hexagonal Ga$_{2}$S$_{3}$, selenium at the sulfur position (site 1 of 3), 1/18 substitution | r2SCAN | lattice constant a: 6.487 Å | c: 18.22 Å | mean dopant-site bond length (CN = 3): 2.427 Å | volumetric strain based on volume per atom: 0.744 %
La3AuAg3 (Imm2), (100) surface, 9.3 Å film | HSE03 | average DOS within approximately ±0.2 eV of the Fermi level: 0.695 states/eV per atom
NiC$_{4}$N$_{2}$H$_{8}$O$_{4}$ (C2/m), chlorine at the oxygen position, 1/8 substitution | PBEsol+DMFT | maximum PM-phase persistent d-shell moment: 1.850 μB | largest instantaneous d-shell magnetic moment: 1.893 μB
ordered MoSi$_{1.5}$Ge$_{0.5}$ (Amm2), (010) surface, film 9.1 angstroms in thickness | r2SCAN | mean nearest-neighbor separation: 2.544 Å | height difference between the highest and lowest nuclei in the film: 7.195 Å | shortest interatomic distance: 2.506 Å
YSc$_{2}$N$_{3}$ (P$\bar{3}$m1), neutral scandium on the yttrium site, calculated in a cell of 24 atoms | PBEsol | average DOS within approximately ±0.4 eV of the Fermi level: 0.042 states/eV per atom
PbO$_{2}$ (Pnma), bromine at the oxygen position (4-fold site), 1/16 substitution | AM05 | average DOS within approximately ±0.4 eV of the Fermi level: 0.091 states/eV per atom
SrCoZnP (P4/nmm) | r2SCAN | calculated band gap: 0.00 eV
PdNi (P3m1), (11$\bar{2}$0) surface, film 6.6 angstroms in thickness | PBEsol | calculated band gap: 0.00 eV
ordered Mg$_{3}$In$_{0.75}$Ga$_{0.25}$ (P4/mmm), neutral indium on the magnesium site (site 5 of 5), 32-atom cell, chemical potentials of the pure elements | PBEsol | defect formation energy: -0.08 eV
BaCaCdSb$_{2}$ (Cmc2$_{1}$), (100) surface, film 7.1 angstroms in thickness | PET-OMat-S (machine-learned potential) | surface energy: 0.59 J/m²
Zr3Rh2AuAl3 (P-62m), (10-10) surface, 18.8 Å film | HSE06 | average DOS within approximately ±0.2 eV of the Fermi level: 0.345 states/eV per atom
anti-CdCl2-type Y$_{2}$C, (11$\bar{2}$0) surface, film 10.7 angstroms in thickness | r²SCAN+SOC | work function Φ: 2.76 eV [experiment: Y2C (R-3m): work function 2.9 eV (polycrystal, photoelectron spectroscopy)]